Calculated properties

orthorhombic Cs$_{4}$Au$_{2}$SbP in Amm2, No. 38; HSE; ρ$_{calc}$ 5.655 g cm⁻³; mean nearest-neighbour (NN) spacing 3.082 Å; lattice parameter a 7.100 Å; lattice constant b 11.39 Å; c 7.829 Å; average nearest-neighbor distance at the 2-coordinate Sb site 2.679 Å
Hf$_{2}$S$_{3}$Se, 2D sheet; GGA-PBEsol; conduction-band effective mass 0.36 m_e
rhombohedral V$_{4}$Mo in R-3m, No. 166; PET-OMat-S (machine-learned potential); polycrystalline shear modulus in the Voigt-Reuss-Hill approximation 26.11 GPa; E$_{VRH}$ 74.79 GPa; C$_{11}$ 217.1 GPa; C$_{12}$ 159.4 GPa; C$_{13}$ 172.2 GPa; C$_{33}$ 208.7 GPa
Ti4CrCN4 in I4mm; SevenNet-l3i5 (machine-learned potential); frequency of the lowest Γ-point optical mode (negative values denote imaginary frequencies) 106.9 cm-1
orthorhombic perovskite bismuth indate in Pna2$_{1}$, No. 33, +0.75% isotropic strain within the (100) plane; HSE; theoretical min. direct gap 4.288 eV; 50th-percentile optical transition energy 7.332 eV
tetragonal SmLa$_{2}$O$_{4}$Cl in P4/mmm, No. 123; HSE; V/N 19 Å³ per atom
tetragonal InGa$_{2}$Al$_{2}$P$_{5}$ in I-4m2, No. 119; r2SCAN+rVV10; conduction-band effective mass 0.32 m_e
monoclinic Pb$_{3}$S$_{2}$Te in C2/m, No. 12, C2/m atomic arrangement; HSE; theoretical band gap 0.9 eV
tetragonal LaPd$_{2}$Zn$_{2}$ in I4/mmm, No. 139; r²SCAN; density of states within about 0.2 eV of the Fermi energy 0.461 states/eV per atom
tetragonal Ca$_{2}$Li$_{5}$Al$_{2}$ in P4/mmm, No. 123; GGA-PBEsol (remark: doubtful); density of states within about 0.2 eV of the Fermi energy 0.518 states/eV per atom
tetragonal Ta$_{12}$Os$_{3}$Ir in I4/mmm, No. 139; MACE-MPA-0 (machine-learned potential); frequency of the lowest Γ-point optical mode (negative values denote imaginary frequencies) 72.28 cm-1
tetragonal Fe$_{3}$GeO$_{4}$ in I-42m, No. 121, 1.5 GPa; OFR2 (remark: not the ground state); magnetic moment per atom 1.5 μ_B/atom
orthorhombic CdHg$_{3}$Se$_{2}$Te$_{2}$ in Cmm2, No. 35, constrained to the MgHg$_{3}$Se$_{2}$Te$_{2}$ lattice; HSE; theoretical min. direct gap 0.198 eV
triclinic AgAu$_{3}$Hg$_{4}$S$_{4}$ in P-1, No. 2, +3% isotropic strain within the (100) plane; HSE; V/N 27 Å³ per atom
BaB2O4 in R3c, -1% uniaxial strain along [0001]; GGA-PBEsol (remark: without LO-TO splitting); highest optical phonon frequency at Γ 1519 cm-1
tetragonal lithium cyanamide in I4/mmm, No. 139, -0.5% isotropic strain within the (001) plane; GGA-PBEsol; ε$_{s}$ 5
rhombohedral double perovskite Ba$_{2}$BiTaO$_{6}$, [1-100], [0001] shear strain component = +2.4%; HSE; theoretical band gap 3.6 eV; vs measured: Ba2BiTaO6 (R-3): band gap = 3.2 eV (film, 40 nm, optical absorption)
orthorhombic Ca$_{2}$Co$_{2}$SiN in Immm, No. 71, -1.5% isotropic strain within the (010) plane; r²SCAN; V/N 16 Å³ per atom
tetragonal V$_{2}$Al in I4/mcm, No. 140; GGA-PBEsol (remark: without LO-TO splitting); highest optical phonon frequency at Γ 539 cm-1
cubic Ba$_{2}$UCoO$_{6}$ in Fm-3m, No. 225; GGA-PBEsol; polycrystalline shear modulus in the Voigt-Reuss-Hill approximation 52.30 GPa; E$_{VRH}$ 138.4 GPa; largest single-site spin moment (m$_{max}$) 2.406 μB; Poisson's ratio from the Hill-averaged bulk and shear moduli 0.323; longitudinal acoustic velocity (polycrystalline average) 5.052 km/s; speed of sound (shear waves, polycrystal) 2.582 km/s
monoclinic AsFCl₂ in Cm, at 1 GPa; HSE06+D3(BJ); conduction-band effective mass 0.81 m_e
tetragonal CrCo$_{7}$ in P4/mmm, No. 123; PBEsol+SOC (remark: doubtful); theoretical band gap 0.0 eV
orthorhombic Pb$_{2}$Zn$_{2}$S$_{3}$Te in Amm2, No. 38, 2 GPa; HSE; theoretical min. direct gap 1.671 eV
wurtzite-derived beryllium silicon nitride, +0.75% isotropic strain within the (001) plane; rSCAN; conduction-band effective mass 0.48 m_e